First-principles data

crystal & space group & case & theory & remark & result & expt. \\
\hline
In2AlN3 & P3m1 & - & HSE06@PBE & - & calculated direct band gap 1.319 eV & - \\
C15 LuNi2 & - & with the lattice vectors of PuNi2 & AM05 & - & largest local magnetic moment (spin contribution) 0.000 μB & - \\
UGe2 & Cmmm & - & TASK & - & calculated bandgap energy 0.00 eV & band gap = 0 eV (a metal, no gap) \\
MgCdO2 & Pmmn & - & DFT (r2SCAN) & - & formation energy from the elements -2.08 eV per atom & - \\
rhombohedral perovskite LaCoO3 & - & - & DFT (r2SCAN) & - & cell volume per atom 11.0 Å³ per atom & LaCoO3 (Pm-3m): volume = 11.15 Å³/atom (diffraction) \\
Ca3In3Si2TaO14 & P321 & with the lattice vectors of Ca3Ga3Si2TaO14 & DFT (PBEsol) & - & calculated direct band gap 3.293 eV & - \\
Ag6PO5Br & F-43m & - & DFT (PBEsol) & - & cell volume per atom 15.9 Å³ per atom & - \\
CoSn4 & P4/nbm & ε_biax = +0.5% in the (001) plane & hybrid DFT (HSE06) & - & calculated bandgap energy 0.00 eV & - \\
Pb2SiO4 & Pnma & at 5 GPa & hybrid DFT (HSE06) & - & calculated direct band gap 4.263 eV & - \\
SiGe3 & Imm2 & - & vdW-DF-cx & doubtful: the gap is so narrow that the bands may be crossed or inverted & calculated bandgap energy 0.04 eV & - \\
ZrVS3Se & Pm & +1.5% uniaxial strain along [010] & HISS & doubtful: the cells may be in different spin or electronic states, so their differences needn't come from the stated change & largest local magnetic moment (spin contribution) 1.184 μB & - \\
C11H7N & P2_1 & at 1.5 GPa & r²SCAN+D3(BJ)-ATM & - & calculated direct band gap 2.712 eV & - \\